Simulation summary

Task: estimate the r2SCAN with the RPA's correction result for a neutral vacancy on the Cu sublattice (VCu) in stannite CuZn2InS4.
Answer: energy of a vacancy of Cu with the RPA's correction 1.33 eV

Q: What does DFT-r2SCAN give for B20-type RhGe?
A: The formation energy is -0.5 eV per atom.
In the lab, RhGe (Pnma) shows a formation enthalpy of -113.8 kJ/mol (direct synthesis calorimetry).

Q: What does DFT-r2SCAN give for the (114) CuGa2Te4 surface (I-42m)?
A: The surface energy is 0.3 J/m².

Task: estimate the DFT-r2SCAN result for bcc Mo.
Answer: density 10.19 g/cm³, energy above competing phases 2 meV/atom, cohesive energy 5.63 eV/atom and states at Fermi level 0.55 per eV per atom
In experiments on Mo (Im-3m), the density is 10.2 g/cm³ (cubic) and the cohesive energy is 157.5 kcal/mol, or 6.83 eV per atom (bcc, heat of sublimation).

Q: What does DFT-r2SCAN give for the (100) PrIr2Zn4 surface (P4_2/mnm)?
A: The work function is 3.0 eV.

Task: estimate the DFT-r2SCAN result for scheelite-type SmVO4.
Answer: volume 12 Å³ per atom
Experimentally, SmVO4 (I41/amd) has a volume of 13.89 Å³/atom (diffraction).

Q: What does r2SCAN+rVV10 give for Y3C (Immm)?
A: The formation energy is -0.3 eV per atom.

Q: What does DFT-r2SCAN give for a neutral Mg vacancy in Mg3ZnTe4 (P-43m) (Mg-rich)?
A: The formation energy is 4.1 eV.

Task: estimate the DFT-HSE06 result for CuIn5S8 (F-43m).
Answer: theoretical band gap 1.1 eV
When CuIn5S8 (alloy, Fd-3m) is measured, the band gap is 1.3 eV (optical absorption).

Q: What does DFT-r2SCAN give for the (010) BaIrO2 surface (Cmcm)?
A: The work function is 1.9 eV.

Task: estimate the r2SCAN0 result for Ba11Sr4CdO16 (I4/mmm).
Answer: theoretical band gap 4.6 eV

Task: estimate the r2SCAN+U result for BaMoO3 (P4/mmm).
Answer: density 6.89 g/cm³ and states at Fermi level 0.142 per eV per atom
As measured, BaMoO3 (perovskite type, Pm-3m) has a density of 7.079 g/cm³ (X-ray cell volume).

Q: What does DFT-r2SCAN give for Cu2CdGeSeS3 (Cm)?
A: The shear modulus is 28 GPa and the Young's modulus is 75 GPa.

Q: What does an optimally tuned hybrid (PBE-based, with a spin-orbit correction) give for NaReO4 (I4_1/a)?
A: The theoretical excess of the least direct gap over the band gap, by the optimally tuned hybrid is 0.00 eV.

Task: estimate the DFT-r2SCAN result for Cu3ZnN (Pm-3m).
Answer: formation energy 0.3 eV per atom

Task: estimate the DFT-r2SCAN result for Mg2HfIn3 (P4/mmm).
Answer: bulk modulus 62 GPa

Q: What does DFT-HSE06 give for RbErZnTe3 (Cmcm) (remark: 4f levels left out)?
A: The theoretical band gap is 2.1 eV.

Task: estimate the DFT-r2SCAN result for ScCr6Ge6 (Amm2).
Answer: magnetic moment 0.0 μB per atom

Q: What does r2SCAN+U give for Cu23NiO24 (P-1)?
A: The density is 6.12 g/cm³ and the energy above competing phases is 17 meV/atom.

Q: What does DFT-r2SCAN give for interstitial Ni in ScTi2Al5 (I4/mmm)?
A: The binding energy of one added Ni atom is 0.29 eV, the volume that one added Ni atom takes up is 12.5 Å³ and the change of the cell's net moment with one Ni atom added is 2.95 μB.

Task: estimate the DFT-r2SCAN result for the (210) TbIrGa3 surface (Pm-3m).
Answer: surface energy 1.4 J/m²

Q: What does DFT-PBEsol give for AlB2-type VB2 (P6/mmm)?
A: The volume is 8 Å³ per atom.
In the lab, VB2 (P6/mmm) shows a volume of 7.82 Å³/atom (diffraction).

Task: estimate the DFT-r2SCAN result for the (112) Ni5SiB surface (P4/nbm) (no spin).
Answer: work function 4.8 eV

Q: What does r2SCAN+rVV10 give for Tl2ZnGeTe4 (I-42m)?
A: The formation energy is -0.3 eV per atom.

Q: What does DFT-r2SCAN give for Cu2Ga2SeS3 (C2)?
A: The magnetic moment is 0.0 μB per atom.

Q: What does HSE06, as a correction to r2SCAN+rVV10 give for the (100) surface of Cu2ZnGeTe2Se2 (C2)?
A: The ionisation energy by HSE06 is 4.96 eV and the electron affinity by HSE06 at the most stable face is 4.23 eV.

Task: estimate the r2SCAN+rVV10, against HSE06's band edges result for interstitial F in beta-SnS (Cmcm).
Answer: defect's donor level, below the conduction-band bottom 0.34 eV, defect's acceptor level, above the valence-band top 0.23 eV and defect's deepest level, from the nearer band edge 0.23 eV

Task: estimate the DFT-r2SCAN result for Ni4Ga3Ge (R3).
Answer: volume 12 Å³ per atom

Task: estimate the r2SCANh result for chalcopyrite CdGeP2.
Answer: theoretical band gap 1.8 eV
In the lab, it shows a band gap of 1.8 eV (chalcopyrite, 298 K).

Task: estimate the DFT-r2SCAN result for interstitial C (C_i) in Cu3Ag (P4/nmm).
Answer: volume that one added C atom takes up 15.0 Å³ and change of the cell's net moment with one C atom added 0.00 μB

Task: estimate the G₀W₀@r2SCAN (with r2SCAN's spin-orbit coupling added) result for In2Ti2O7 (C2/m).
Answer: theoretical least direct gap by G0W0 with spin-orbit coupling 5.22 eV and theoretical excess of the least direct gap over the band gap by G0W0 with spin-orbit coupling 0.00 eV

Q: What does DFT-r2SCAN give for the (21-30) surface of wurtzite MgTe (P63mc)?
A: The surface energy is 0.4 J/m².